{"compound": "Al2Ga4SbAs5", "space_group": "No. 8", "method": "PBEsol", "average volume per atom [A^3/atom]": 23.7}
{"compound": "NbTa3C3", "space_group": "No. 8", "method": "PBE", "average volume per atom [A^3/atom]": 12.5}
{"compound": "Si6C3SnGe2", "space_group": "No. 8", "method": "PBE", "average volume per atom [A^3/atom]": 16.9}
{"compound": "orthorhombic MgSiN2", "space_group": "No. 33", "method": "BLYP", "average volume per atom [A^3/atom]": 11.2}
{"compound": "YCl", "space_group": "No. 166", "method": "r2SCAN+D3(BJ)", "average volume per atom [A^3/atom]": 28.0}
{"compound": "SnHfC2", "space_group": "No. 115", "method": "PBE", "average volume per atom [A^3/atom]": 16.4}
{"compound": "Tl2Ga2Se2TeS", "space_group": "Fmm2", "method": "PET-OMAD-S (machine-learned potential)", "average volume per atom [A^3/atom]": 26.0}
{"compound": "Cd2SeTe", "space_group": "P3m1", "method": "PET-OMat-S (machine-learned potential)", "average volume per atom [A^3/atom]": 33.1}
{"compound": "AlLuO3", "space_group": "No. 161", "method": "PBE", "average volume per atom [A^3/atom]": 10.3}
{"compound": "2H-CuInO2", "space_group": "P63/mmc", "method": "PET-MAD-S 1.6 (machine-learned potential)", "average volume per atom [A^3/atom]": 13.6, "experiment": "CuInO2 (R-3m): volume 13.60 Å³/atom (diffraction)"}
{"compound": "BiSbSe2Te", "space_group": "No. 160", "method": "optB88-vdW", "average volume per atom [A^3/atom]": 31.3}
{"compound": "CuAl", "space_group": "No. 166", "method": "PET-MAD-S 1.6 (machine-learned potential)", "average volume per atom [A^3/atom]": 13.4, "experiment": "CuAl (C2/m): volume 14.03 Å³/atom (diffraction)"}
{"compound": "Hf2GeSiO8", "space_group": "No. 12", "method": "LDA", "average volume per atom [A^3/atom]": 10.3}
{"compound": "RbCs2", "space_group": "No. 69", "method": "PET-OMat-S (machine-learned potential)", "average volume per atom [A^3/atom]": 108.1}
{"compound": "CaMgC4", "space_group": "Cm", "method": "PBE", "average volume per atom [A^3/atom]": 14.3}
{"compound": "Ti2Zr3N5", "space_group": "Immm", "method": "PBEsol", "average volume per atom [A^3/atom]": 10.9}